{"compound": "C-type Gd2O3", "method": "r2SCAN+D4", "formation energy [eV/atom]": -3.77, "lab value": "formation enthalpy = -1819.6 kJ/mol (298.15 K)"}
{"compound": "CoSb2O6", "space_group": "P42/mnm", "method": "HSE06+D3", "remark": "D3 may have made this false; in its own antiferromagnetic order", "magnetic moment [μB/atom]": 0.00}
{"compound": "α-Rh2O3", "system": "r2SCAN-optimized structure", "method": "B3LYP", "theoretical band gap [eV]": 2.82, "lab value": "band gap = 1.4 eV (I)"}
{"compound": "rock-salt SrSe", "space_group": "Fm-3m", "method": "AM05", "theoretical least direct gap [eV]": 2.72, "lab value": "smallest direct gap = 4.47 eV (NaCl structure, 2 K, at X)"}
{"compound": "ThSi2-type BaGe2", "space_group": "I41/amd", "method": "HSEsol", "theoretical band gap [eV]": 0.00, "lab value": "BaGe2 (orthorhombic, Pnma): band gap = 1.0 eV"}
{"compound": "ZnLi2Ge", "space_group": "F-43m", "method": "HSE06", "lattice constant a [Å]": 6.119, "lab value": "a = 6.14 Å"}
{"compound": "TiS3", "space_group": "P21/m", "method": "revPBE", "volume [Å³/atom]": 25.0, "lab value": "volume = 18.12 Å³/atom (293 K, diffraction)"}
{"compound": "α-MoO3", "space_group": "Pnma", "method": "HSE06", "remark": "it relaxed far from the starting structure", "lattice constant a [Å]": 16.405, "lattice constant b [Å]": 3.654, "lattice constant c [Å]": 3.907, "lab value": "a = 13.853, b = 3.696, c = 3.961 Å (293 K, diffraction, on the paper's own axes)"}
{"compound": "Ru", "method": "optB86b-vdW", "bulk modulus [GPa]": 331, "lab value": "bulk modulus = 316 GPa"}
{"compound": "Ag2CrO4", "space_group": "Pnma", "method": "vdW-DF2", "lattice constant a [Å]": 10.406, "lattice constant b [Å]": 7.132, "lattice constant c [Å]": 5.792, "lab value": "a = 10.065, b = 7.013, c = 5.538 Å (powder X-ray diffraction, on the paper's own axes)"}
{"compound": "zero-dimensional perovskite PbCs4Br6", "system": "lattice parameters and atomic positions from r2SCAN+rVV10", "method": "HSE06", "theoretical band gap [eV]": 4.72, "lab value": "optical gap = 3.9 eV (Pb2+ A-band transition energy)"}
{"compound": "NiYSb", "space_group": "F-43m", "method": "HSE06", "formation energy [eV/atom]": -1.07}
{"compound": "MgBr2", "space_group": "P-3m1", "method": "r2SCANh", "theoretical least direct gap [eV]": 5.90, "lab value": "band gap = 8.2 eV"}
{"compound": "AlNaGe", "space_group": "P4/nmm", "method": "r2SCAN+D4", "theoretical band gap [eV]": 0.00}
{"compound": "delafossite CrCuO2", "method": "AM05", "isotropic shear modulus [GPa]": 49.5, "isotropic Young's modulus [GPa]": 134, "isotropic Poisson's ratio": 0.354, "elastic constant C11 [GPa]": 179, "elastic constant C12 [GPa]": 74.9, "elastic constant C13 [GPa]": 157, "lab value": "C11 = 242 GPa (experimental value quoted from Aktas et al.)"}
{"compound": "9R-BaRuO3", "space_group": "R-3m", "method": "r2SCAN", "remark": "without LO-TO splitting", "highest zone-center phonon [cm-1]": 639, "lab value": "highest zone-centre phonon = 625 cm⁻¹ (9-layer polytype, single crystal, 300 K, Raman scattering)"}
{"compound": "AlB2-type ScB2", "space_group": "P6/mmm", "method": "AM05", "bulk modulus [GPa]": 201, "lab value": "bulk modulus = 196 GPa (powder, high-pressure X-ray diffraction)"}
{"compound": "skutterudite CoP3", "method": "PBE", "formation energy [eV/atom]": -0.54, "lab value": "formation enthalpy = -65 kcal/mol (298 K)"}
{"compound": "GdPd", "space_group": "Cmcm", "method": "r2SCAN+rVV10", "formation energy [eV/atom]": -0.84, "lab value": "formation enthalpy = -165 kJ/mol (by direct synthesis calorimetry)"}
{"compound": "alpha-Li2IrO3", "space_group": "C2/m", "method": "HSE06+D3", "lattice constant a [Å]": 5.024, "lattice constant b [Å]": 8.703, "lattice constant c [Å]": 5.014, "cell angle β [degrees]": 109.39, "lab value": "a = 5.175, b = 8.936, c = 5.119 Å (single crystal, 295 K, single-crystal X-ray diffraction, on the paper's own axes)"}
{"compound": "orthorhombic Fe7C3", "space_group": "Pnma", "method": "r2SCAN+rVV10", "volume [Å³/atom]": 9.0, "lab value": "volume = 9.31 Å³/atom (diffraction)"}
{"compound": "scheelite WSrO4", "method": "r2SCAN, harmonic", "highest phonon at Γ with LO-TO splitting [cm⁻¹]": 933}
{"compound": "MnBi2Te4", "space_group": "R-3m", "method": "PBE+U", "volume [Å³/atom]": 34.1, "lab value": "volume = 31.69 Å³/atom (diffraction)"}
{"compound": "rock-salt TiC", "space_group": "Fm-3m", "method": "optB86b-vdW", "isotropic shear modulus [GPa]": 186, "isotropic Young's modulus [GPa]": 451, "isotropic Poisson's ratio": 0.211, "elastic constant C11 [GPa]": 542, "elastic constant C12 [GPa]": 119, "elastic constant C13 [GPa]": 119, "lab value": "shear modulus = 193 GPa (298 K), Young's modulus = 451 GPa (NaCl type, 298 K), Poisson's ratio = 0.19 (bulk value), C11 = 512 GPa (single crystal), C12 = 113 GPa (NaCl structure)"}
{"compound": "calcite-type FeBO3", "space_group": "R-3c", "method": "B3LYP", "lattice constant a [Å]": 4.650, "lattice constant c [Å]": 14.687, "lab value": "a = 4.626, c = 14.496 Å (calcite structure)"}
{"compound": "AlB2-type TiB2", "space_group": "P6/mmm", "method": "HSE06", "bulk modulus [GPa]": 274, "lab value": "bulk modulus = 250 GPa (single crystal, 300 K, rectangular parallelepiped resonance)"}
{"compound": "CaB3O3(OH)5·4H2O", "space_group": "P21/c", "method": "PBE+D3", "bulk modulus [GPa]": 33}
{"compound": "marcasite-type RuSb2", "space_group": "Pnnm", "method": "vdW-DF3-opt2", "longitudinal speed of sound [km/s]": 5.07, "transverse speed of sound [km/s]": 3.01, "Debye temperature [K]": 353, "lab value": "Debye temperature = 359 K (single crystal, calorimetric, specific heat)"}
{"compound": "Na2O2", "space_group": "P-62m", "method": "HSE06", "theoretical least direct gap [eV]": 4.41}
{"compound": "rock-salt UN", "method": "PBEsol", "volume [Å³/atom]": 13.9, "lab value": "volume = 14.56 Å³/atom (diffraction)"}
{"compound": "hcp Y", "space_group": "P63/mmc", "method": "rev-vdW-DF2", "lattice constant a [Å]": 3.619, "lattice constant c [Å]": 5.616, "lab value": "a = 3.647, c = 5.732 Å (hexagonal close packed, 298 K, average of several determinations)"}
{"compound": "VOCl", "space_group": "Pmmn", "system": "on the r2SCAN+U+rVV10 structure", "method": "G₀W₀@r2SCAN+U with spin-orbit coupling", "theoretical band gap [eV]": 2.53, "lab value": "band gap = 2.0 eV (bulk)"}